Calculated properties

When CdGeCO (P3m1) is calculated with DFT (PBEsol), the mean density of states in a window of roughly ±0.2 eV centred on EF is 0.614 states/eV per atom and the mean Fermi velocity ⟨vF⟩ is 3.224 10⁵ m/s. When chalcopyrite AgGaSe₂ (I-42d) is calculated with DFT (PBE), the C33 is 57.37 GPa, the C44 is 14.94 GPa, the polycrystalline Poisson's ratio ν (Hill average) is 0.377, the longitudinal wave speed cL in a polycrystal is 3.619 km s⁻¹, the vt (polycrystal) is 1.611 km s⁻¹ and the θD^el is 181.8 K. In experiments on it, the C33 is 70.7 GPa (inelastic neutron scattering), the C44 is 21.2 GPa (inelastic neutron scattering) and the Debye temperature is 156 K (chalcopyrite). When monoclinic CoGe (C2/m) (-1.6% biaxial strain in the (001) plane) is calculated with DFT (PBE), the mean density of states in a window of roughly ±0.2 eV centred on EF is 0.533 states/eV per atom. We ran DFT (PBEsol) on Ag₄BN₂Cl (P4/mmm) (remark: doubtful: the cell is unstable against strain in DFT) and found that its C11 is 118.1 GPa, its C12 is 73.73 GPa, its C13 is 58.08 GPa, its C33 is 122.8 GPa and its C44 is -25.66 GPa.